Computed values

compound & space group & system & theory & result & measured \\
\hline
O3-NaScO2 & - & - & mBJ & computed excess of the least direct gap over the band gap in mBJ 0.49 eV & - \\
PdIn & Pm-3m & - & DFT-r2SCAN & energy of formation -0.6 eV/atom & formation enthalpy -122.8 kJ/mol (powder, 320 K, liquid-tin solution calorimetry) \\
LiCu2I3 & Cmc2_1, #36 & - & DFT-HSE06 & computed band gap 3.4 eV & - \\
La2Rh2Ga & C2/c & (11-1) surface & RPBE & adsorption energy of whole N2 in RPBE -0.73 eV & - \\
PbI2 & P6_3/mmc, #194 & - & DFT-HSE06 & computed band gap 2.6 eV & PbI2 (hexagonal, P-3m1): band gap 2.32 eV (298 K) \\
H in Ir with 200 ppm Rh at 530 °C & - & - & DFT-PBE & migration barrier 0.453 eV; trap's binding energy 0.132 eV & - \\
niobium-doped WSe2 with a dopant concentration of 10^19.5 cm⁻³, grown at 1100 °C and anion share 0.85 & - & - & VASP (PBEsol) & log10 of the holes per cm³ 19.39; supersaturation -0.870 eV & - \\
ThAg2 & P6/mmm & (10-11) surface & DFT-PBE & surface energy 1.0 J/m2 & - \\